Crystal, Symmetry, System, lab value, Method, Volume [A^3/atom]
Ca2 Mo1 O6 Ti1, Fm3̄m, -, -, PET-OMat-S (machine-learned potential), 12.3
D022 TaGa₃, -, -, volume = 16.05 Å³/atom (diffraction), PET-MAD-S 1.6 (machine-learned potential), 15.5
Bi1 I2 S2 Sb1, Pmn2₁, uniaxial [100] strain of +1.5%, -, SevenNet-0+D3(BJ) (machine-learned potential), 29.5
Ge1 O8 Si3, P321, "P321 chemical order, 12% hetero-pairs", -, SevenNet-l3i5 (machine-learned potential), 16.8
B2 In1 Sb3, P3m1, at p = 1.5 GPa, -, GGA-PBEsol, 21.9
Al1 In1 Sb2, Cm, uniaxial [010] strain of -1%, -, MACE-MPA-0 (machine-learned potential), 26.2
Br1 Cl1 N2 Ti2, Pmm2, (001) in-plane biaxial strain of -0.75%, -, LDA, 16.3
O6 Si2 Sn1, C222, -, -, GGA-PBE, 16.5
Nb3 Se6 V1, P6₃22, uniaxial [11̄00] strain of +2.25%, -, PET-OMat-S (machine-learned potential), 20.7
MgY2NiAg, Cmmm, +3% biaxial strain in the (100) plane, -, BLYP, 24.0
Y4SbO4Cl, C2/m, -, -, GGA-PBE, 19.1
Fe3Co, Cmmm, -, -, MEAM (force field), 11.6
C1 Ge2 Si2 Sn1, I4̄m2, (001) in-plane biaxial strain of +0.8%, -, r²SCAN, 19.3
Ir1 Pt6 Rh1, P6̄m2, (0001) in-plane biaxial strain of -2.4%, -, GGA-PBEsol, 14.4
Ag1 Br1 I1 K1, R3m, at p = 1.5 GPa, -, GGA-PBE, 31.5
rutile-type ZrO₂, -, (100) in-plane biaxial strain of +2.4%, unstrained ZrO2 (P21/c): volume = 11.70 Å³/atom (diffraction), PET-OMat-S+D3(BJ) (machine-learned potential), 13.1
Al1 Ga1 In2 N4, Aem2, -, -, r²SCAN, 13.1
Pd1 S1 Se1, Pca2₁, (001) in-plane biaxial strain of -2%, -, rev-vdW-DF2, 20.3
LiPd2Sn, Fm-3m, -, volume = 15.36 Å³/atom (diffraction), r²SCAN, 15.6
C5 Hf1 Ta4, C2/m, -, -, PET-OMAD-S (machine-learned potential), 11.2
In1 N3 Sc1 Y1, I4mm, (100) in-plane biaxial strain of -2%, -, GGA-PBEsol, 12.5
Bi2 Pb1 Si1, R3m, at p = 2 GPa, -, LDA, 26.4
Mg1 O6 Zn5, R3, -, -, MACE-MPA-0 (machine-learned potential), 12.4
Al3 Co1 Ti2, P4mm, -, -, GGA-PBEsol, 14.4